DFT results

At the rev-vdW-DF2 level, monoclinic TeOI2 [P2_1/c] (pressure: 1 GPa) shows an a of 9.911 Å, a length of lattice vector b of 5.821 Å, a lattice parameter c of 8.697 Å, a volumetric mass density of 5.459 g cm⁻³, an average distance from each atom to its closest neighbor of 2.407 Å and a Te-site bond distance averaged over the first neighbor shell of 1.922 Å. At the HSE06+D3 level, alpha-CF4 [C2/c] (pressure: 0.5 GPa) (remark: doubtful: two programs disagree under rVV10) shows an a of 8.378 Å, a length of lattice vector b of 4.208 Å, a lattice parameter c of 8.188 Å and a ΔV/V_0 of -6.152 %. In the lab, CF4 (C2/c) shows a = 8.435, b = 4.32, c = 8.48 Å (diffraction, on the paper's own axes). At the PBEsol level, tetragonal CoCuSn [I4mm] (pressure: 8 GPa) shows an a of 3.168 Å, a lattice parameter c of 7.971 Å, a volumetric mass density of 10.01 g cm⁻³ and an average distance from each atom to its closest neighbor of 2.570 Å. At the HSE06 level, rhombohedral MgCd6Se5Te2 [R3m] shows an a of 4.416 Å, a lattice parameter c of 75.67 Å, a volumetric mass density of 5.257 g cm⁻³ and an average distance from each atom to its closest neighbor of 2.674 Å.